{"formula": "HfTaV4", "sg": "R-3m", "case": "-3% biaxial strain in the (11-20) plane", "xc": "PET-MAD-S 1.6 (machine-learned potential)", "E_strain [meV/atom]": 18.42, "average in-plane normal stress (+ tensile, − compressive) [GPa]": -6.511}
{"formula": "tetragonal rutile SnO₂", "xc": "DFT-r2SCAN", "Hill-averaged shear modulus GH [GPa]": 99.60, "Hill-averaged Young's modulus [GPa]": 258.9, "C11 [GPa]": 261.8, "C12 [GPa]": 181.6, "C13 [GPa]": 159.4, "experiment": "shear modulus 101.8 GPa (single crystal, average of measured elastic constants), Young's modulus 236 GPa (298 K), C11 261.7 GPa (single crystal), C12 177.2 GPa (single crystal), C13 155.5 GPa (single crystal)"}
{"formula": "ordered Sn₀.₂₅Si₀.₂₅Ge₀.₅", "sg": "R3̄m", "case": "(0001) in-plane biaxial strain of +2.25%", "xc": "TPSS", "average DOS within approximately ±0.2 eV of the Fermi level [states/eV per atom]": 0.143}
{"formula": "ordered Si₀.₁₂₅Ge₀.₈₇₅", "sg": "P4̄3m", "case": "(110) in-plane biaxial strain of -1%", "xc": "DFT-PBEsol", "E_strain [meV/atom]": 2.405, "average in-plane normal stress (+ tensile, − compressive) [GPa]": -1.697}
{"formula": "ordered Ge₀.₂Si₀.₈", "sg": "Cm", "xc": "DFT-PBE", "mean atomic volume [Å³ per atom]": 21}
{"formula": "Sc₆FeTe₂", "sg": "P6̄2m", "xc": "DFT-PBEsol", "unit cell dimension a [Å]": 7.620, "lattice constant c [Å]": 3.737, "theoretical density [g/cm³]": 5.133, "mean nearest-neighbour (NN) spacing [Å]": 2.791, "experiment": "a = 7.665, c = 3.823 Å (polycrystal, 1.5 K, neutron diffraction)"}
{"formula": "Cs₂FCl", "sg": "P4/mbm", "case": "using the Cs₂FBr cell parameters", "xc": "DFT-PBEsol", "remark": "without LO-TO splitting", "highest optical phonon frequency at Γ [cm-1]": 201}
{"formula": "B2 LuAu", "sg": "Pm-3m", "case": "+2% biaxial strain in the (001) plane", "xc": "DFT (LDA)", "average vF [10⁵ m/s]": 6.873}
{"formula": "CuGaSiO₄", "sg": "Cc", "xc": "r2SCAN+D4", "ΔEf [eV atom⁻¹]": -2.0}
{"formula": "ordered FeS₀.₅Se₀.₅", "sg": "P2₁/m", "case": "-1% uniaxial strain parallel to [100]", "xc": "DFT-PBEsol", "remark": "doubtful", "average DOS within approximately ±0.2 eV of the Fermi level [states/eV per atom]": 0.421}
{"formula": "CaPbHfTiO₆", "sg": "Pm", "case": "P = 3 GPa", "xc": "DFT-r2SCAN", "remark": "doubtful: the cells may differ in a second way, such as a distortion that only some of them made, so their differences needn't come from the stated change", "unit cell dimension a [Å]": 3.985, "unit cell dimension b [Å]": 3.950, "lattice constant c [Å]": 8.091, "theoretical density [g/cm³]": 7.428, "mean nearest-neighbour (NN) spacing [Å]": 2.026, "distance from oxygen to the closest atom in its first coordination shell [Å]": 1.783}
{"formula": "Hf₃CN₂", "sg": "C2/m", "case": "(001) in-plane biaxial strain of -3%", "xc": "DFT-r2SCAN", "mean atomic volume [Å³ per atom]": 11}
{"formula": "Cu₂GePAs", "sg": "P4mm", "xc": "DFT-PBE", "ΔEf [eV atom⁻¹]": 0.1}
{"formula": "ordered Zn₀.₅Cd₀.₅O", "sg": "P4/mmm", "case": "(100) in-plane biaxial strain of +2.4%", "xc": "MACE-MPA-0 (machine-learned potential)", "E_strain [meV/atom]": 9.436, "average in-plane normal stress (+ tensile, − compressive) [GPa]": 5.106}
{"formula": "ordered Ga₀.₂₅Al₀.₇₅N", "sg": "P4̄3m", "xc": "PBEsol0", "computed Eg (direct) [eV]": 5.303, "experiment": "Ga0.25Al0.75N (alloy, P63mc): band gap 5.2 eV (film, doped, 295 K, photoluminescence)"}
{"formula": "4H-SiC", "sg": "P63mc", "case": "+1.2% biaxial strain in the (0001) plane", "xc": "EDIP (force field)", "remark": "without LO-TO splitting", "highest optical phonon frequency at Γ [cm-1]": 1091, "experiment": "unstrained SiC (3C (zinc blende), F-43m): highest zone-centre phonon 797.5 cm⁻¹ (292 K, FTIR reflectance)"}
{"formula": "Se", "sg": "P3121", "xc": "DFT (LDA)", "mean atomic volume [Å³ per atom]": 23, "experiment": "volume 26.10 Å³/atom (diffraction)"}
{"formula": "alpha-Li₃N", "case": "(0001) biaxial strain, ε∥ = +2%, ε⊥ = 0", "xc": "DFT-r2SCAN", "E_strain [meV/atom]": 4.196, "average in-plane normal stress (+ tensile, − compressive) [GPa]": 2.944}
{"formula": "CoBC", "sg": "P-6m2", "xc": "DFT-r2SCAN", "average DOS within approximately ±0.2 eV of the Fermi level [states/eV per atom]": 0.440, "average vF [10⁵ m/s]": 2.909, "degree of spin polarisation around EF [%]": -82.14, "largest atomic spin magnetic moment [Bohr magnetons]": 1.800}
{"formula": "FeCoPt₂", "sg": "R3m", "xc": "MACE-MPA-0 (machine-learned potential)", "energy per atom referenced to the Cmmm structure [meV/atom]": 107.2}
{"formula": "In2Te3", "case": "sheet", "xc": "PBEsol+D3", "computed Eg (direct) [eV]": 0.668}
{"formula": "PdAg2Cu3Sn2", "sg": "Pm", "xc": "PET-MAD-S 1.6 (machine-learned potential)", "ΔEf [eV atom⁻¹]": 0.0}
{"formula": "Cs₂VP₂", "sg": "Ibam", "xc": "DFT-PBE", "unit cell dimension a [Å]": 7.887, "unit cell dimension b [Å]": 14.26, "lattice constant c [Å]": 6.190}
{"formula": "O2-LiCoO₂", "case": "(0001) biaxial strain, ε∥ = -2.25%, ε⊥ = 0", "xc": "DFT-PBEsol", "computed energy gap [eV]": 1.1}